Calculated properties

## Hf₄MgN₂Te (No. 187)
DFT (PBEsol) results
energy of formation: -1.05 eV per atom

## Nb₂Mo₃Se₁₀ (No. 8), (001) in-plane biaxial strain of -3.6%, no out-of-plane cell relaxation
optB88-vdW results
density of states within about 0.4 eV of the Fermi level: 0.311 states/eV per atom

## SeS (No. 5)
rev-vdW-DF2 results
volume: 26.5 Å³ per atom

## C18H10Cl2 (P-1), at 2 GPa
r2SCAN+D3(BJ) results
volume: 9.3 Å³ per atom
experiment: C18H10Cl2 (P-1) at ambient pressure: volume = 10.80 Å³/atom (293 K, diffraction)

## Pt₅CoAl₄ (No. 123)
DFT (PBEsol) results
density of states within about 0.2 eV of the Fermi level: 0.711 states/eV per atom
spin polarisation near the Fermi level: -44.87 %
largest spin moment on one atom: 1.812 μB

## Sn4SSe6Te (P3m1), +4.5% uniaxial strain along [11-20]
HSE06+D3(BJ) results
density of states within about 0.4 eV of the Fermi level: 0.087 states/eV per atom

## monoclinic CBr4 (C2/c), at 8 GPa
r2SCAN+D3(BJ) results
lowest optical phonon at the zone centre (negative if imaginary): 29.86 cm⁻¹

## TiNi2Pt (P4/mmm), +1.5% biaxial strain in the (001) plane
PET-MAD-S 1.6 (machine-learned potential) results
volume: 12.9 Å³ per atom